Within DFT-LDA, MnS (Fm-3m, no. 225) (remark: not the ground state) is found to have a density of states within about 0.2 eV of the Fermi level of 0.753 states/eV per atom, a mean Fermi velocity of 5.621 10⁵ m/s, a spin polarisation near the Fermi level of -29.15 % and a largest spin moment on one atom of 3.428 μB. As measured, MnS (Fm-3m) has an ordered moment of 4.54 μB (for Mn, at 4.2 K, by neutron diffraction).
The (010) facet of TaAl (Cmmm, no. 65) (slab thickness = 19.0 Å) was studied in GGA-PBEsol, where its density of states within about 0.2 eV of the Fermi level equals 0.551 states/eV per atom.
The (100) facet of ordered Ta0.5Nb0.5As0.5P0.5 (Imm2, no. 44) (slab thickness = 8.4 Å) was studied in revPBE, where its density of states within about 0.2 eV of the Fermi level equals 0.613 states/eV per atom.
Within vdW-DF-C09, the (100) facet of LaCoSi (P4/nmm, no. 129) (slab thickness = 6.1 Å) is found to have a density of states within about 0.2 eV of the Fermi level of 0.930 states/eV per atom and a largest spin moment on one atom of 0.002 μB.